First-principles data

compound	space group	system	functional	remark	result	lab value
W2ZrO8	C2/m, no. 12	-	DD-RSH-CAM	-	computed direct gap Eg,dir 6.555 eV	W2ZrO8 (P213): band gap 4.0 eV
Fe2LiSi	Fm-3m, no. 225	-	PBEsol+SOC	-	magnetic moment 0.59 μ_B/atom	-
Al4P3As	P-4m2	+1% biaxial strain in the (001) plane	PBEsol	without LO-TO splitting	highest phonon wavenumber at q = 0 (without LO–TO splitting) 450 cm⁻¹	-
In5NP4	I-4, no. 82	-	RS-DDH	-	computed energy gap 0.73 eV	-
Y2ZrScSn4	Cm	-	HSE03	-	computed energy gap 0.00 eV	-
CsRbH2Po2	Amm2	-	r²SCAN	-	a 6.503 Å; b lattice parameter 6.217 Å; unit cell dimension c 10.69 Å; density 4.906 g cm⁻³; ⟨dNN⟩ 2.412 Å; average bond length from Rb to its 4 closest atoms 3.286 Å	-
Al2TiIn3Sb6	Pmm2, no. 25	-	LDA	-	magnetic moment 0.08 μ_B/atom	-
Cu2Ta	Fmmm, no. 69	-	PBEsol	doubtful: it relaxed to a cell whose proportions differ from the given one's by over 8%	volume 13.5 Å³ per atom	-
L21 SnCo2Sc	-	20 GPa	HSE06	-	volume 13.4 Å³ per atom	SnCo2Sc (Fm-3m) at ambient pressure: volume 14.81 Å³/atom (diffraction)
Zn3InAlSeS5	R3	-	PBEsol	-	ΔEf -0.79 eV atom⁻¹	-
CuSr6N	C2/m, no. 12	-	MS-B86bl	-	density of states N(E) averaged over approximately EF ± 0.2 eV 0.744 states/eV per atom	-
SnPbSSe	P2/m, no. 10	(010) plane strained biaxially by -0.8%	r²SCAN	-	elastic strain energy 1.108 meV per atom; avg. in-plane stress (+ = tension) -0.832 GPa	-